Computed values

[r2SCAN] Y2Rh3Al [R-3m, rhombohedral]: volume per atom = 17.8 Å³ per atom
[r2SCAN] SrCuAs2 [I4/mmm, tetragonal]: volume per atom = 21.6 Å³ per atom
[r2SCAN] Y2PtAgAl4 [Amm2, orthorhombic]: volume per atom = 19.2 Å³ per atom
[r2SCAN] Ti2IrPdCu2In2 [P-4m2, tetragonal]: volume per atom = 15.6 Å³ per atom
[r2SCAN] Cr4Ga [I4/m, tetragonal]: volume per atom = 13.3 Å³ per atom
[r²SCAN+rVV10] Ca5Sb2As2 [Cmce, orthorhombic]: volume per atom = 27.4 Å³ per atom
[r²SCAN+rVV10] SrMg2Bi2 [P-3m1, trigonal]: volume per atom = 31.6 Å³ per atom
[r2SCAN] Nb14WMn [P4/mmm, tetragonal]: volume per atom = 17.6 Å³ per atom
[r²SCAN+rVV10] C17H14FIO2S [P-1, triclinic]: volume per atom = 10.4 Å³ per atom
[r2SCAN] Li2SeO4·H2O [P21, monoclinic]: volume per atom = 11.2 Å³ per atom; vs experiment: volume 11.30 Å³/atom (293 K, diffraction)
[r²SCAN+U] Tl4U3PuO12 [C2/m, monoclinic]: volume per atom = 16.3 Å³ per atom
[r2SCAN] LaPd4In6 [I-42m, tetragonal]: volume per atom = 22.3 Å³ per atom